Computed values

crystal; symmetry; case; theory; volume [Å³/atom]; experiment
alpha-Si3N4; -; (10-10) biaxial strain, ε = -0.8%; MACE-MPA-0 (machine-learned potential); 11; unstrained Si3N4 (P31c): volume = 10.49 Å³/atom (diffraction)
TiWO5; Amm2; -; GGA-PBEsol; 13; -